First-principles data

With PBEsol, we obtain for NbTiLaCsO6 [F-43m] a formation energy of -2.83 eV/atom.

With r²SCAN, we obtain for Ni9PtFeMn [P4mm] (remark: doubtful: it includes the strain energy of another functional's geometry) a formation energy of -0.13 eV/atom.

Calculations on Sn2ZnMgO6 [R3] with PW91 (remark: doubtful: it includes the strain energy of another functional's geometry) yield a formation energy of -1.89 eV/atom.

With SevenNet-l3i5 (machine-learned potential), we obtain for AlIn5As4N2 [Pmm2] a formation energy of -0.09 eV/atom.

With PBE, we obtain for Ni3CoTi4Si4 [Pm] a formation energy of -0.83 eV/atom.

Calculations on ordered WSe1.5Te0.5 [Pmn2_1] with PBE+D3(BJ) yield a formation energy of -0.42 eV/atom.

Calculations on Sc2InAl2N5 [Immm] with PET-OMat-S (machine-learned potential) yield a formation energy of -1.08 eV/atom.

With rVV10, we obtain for MgCu2SiO4 [P-3m1] (remark: doubtful: it includes the strain energy of another functional's geometry) a formation energy of -1.47 eV/atom.

Calculations on ordered AlP0.25As0.75 [Amm2] with LDA yield a formation energy of -0.53 eV/atom.

With r²SCAN, we obtain for PtNi [R-3m] (remark: doubtful: it includes the strain energy of another functional's geometry) a formation energy of -0.02 eV/atom. When PtNi (P4/mmm) is measured, the formation enthalpy is -19 kJ/mol (298 K, calorimetry).

With LDA, we obtain for PbZnO2 [P4mm] a formation energy of -1.19 eV/atom.

With MACE-MPA-0 (machine-learned potential), we obtain for NbTa3N4O4 [Cm] a formation energy of -1.96 eV/atom.

With PBE+rVV10L, we obtain for NbAlO4 [Pmn2_1] (remark: doubtful: it includes the strain energy of another functional's geometry) a formation energy of -2.61 eV/atom.

With PET-MAD-S 1.6 (machine-learned potential), we obtain for Ga2SbF [P-6m2] (remark: doubtful: it includes the strain energy of another functional's geometry) a formation energy of -0.60 eV/atom.

With LAK, we obtain for IrOsSe4 [P2/m] (remark: doubtful: it includes the strain energy of another functional's geometry) a formation energy of -0.09 eV/atom.

Calculations on FeRuBi2O6 [R3] with r²SCAN (remark: doubtful: it includes the strain energy of another functional's geometry) yield a formation energy of -1.27 eV/atom.

Calculations on AuZn4Al5 [Cm] with PBEsol yield a formation energy of 0.02 eV/atom.

Calculations on PtSi [P4/nmm] with MS2 (remark: doubtful: it includes the strain energy of another functional's geometry) yield a formation energy of -0.48 eV/atom. In the lab, PtSi (Pnma) shows a formation enthalpy of -120 kJ/mol (298.15 K).

With revTPSS, we obtain for CoGe2 [Cmce] (remark: doubtful: it includes the strain energy of another functional's geometry) a formation energy of -0.27 eV/atom.

With vdW-DF-C09, we obtain for TaRu2Al [P4/mmm] a formation energy of -0.64 eV/atom.

With r²SCAN, we obtain for Ti2SrBaO6 [P4/mmm] (remark: doubtful: it includes the strain energy of another functional's geometry) a formation energy of -3.43 eV/atom.

Calculations on ZrHf2C3 [P-3m1] with revPBE (remark: doubtful: it includes the strain energy of another functional's geometry) yield a formation energy of -0.99 eV/atom.

With PBEsol, we obtain for Au3Ag2In2Sn3 [C2/m] a formation energy of -0.02 eV/atom.

Calculations on MoHf2N3 [P-3m1] with LDA (remark: doubtful: it includes the strain energy of another functional's geometry) yield a formation energy of -1.58 eV/atom.

With LAK, we obtain for SnSi5Ge5C [Cm] (remark: doubtful: it includes the strain energy of another functional's geometry) a formation energy of 0.16 eV/atom.

Calculations on Sn4S3Se5 [Cm] (Cm order with 54% unlike pairs) with LDA (remark: doubtful: it includes the strain energy of another functional's geometry) yield a formation energy of -0.41 eV/atom.

With PBE, we obtain for AlIn5N6 [Cm] a formation energy of -0.25 eV/atom.

Calculations on Ge2Sn2STe3 [Pmmm] with PET-MAD-S 1.6 (machine-learned potential) yield a formation energy of -0.14 eV/atom.

With r²SCAN, we obtain for HfZrC2 [P4/mmm] a formation energy of -1.12 eV/atom.

With PBEsol, we obtain for La2FeAlO6 [P4/mmm] (remark: doubtful: it includes the strain energy of another functional's geometry) a formation energy of -2.95 eV/atom.

Calculations on ordered Ge0.2Si0.8C [P3m1] with PBE (remark: doubtful: it includes the strain energy of another functional's geometry) yield a formation energy of -0.12 eV/atom.

Calculations on InBN2 [R32] with LAK (remark: doubtful: it includes the strain energy of another functional's geometry) yield a formation energy of -0.24 eV/atom.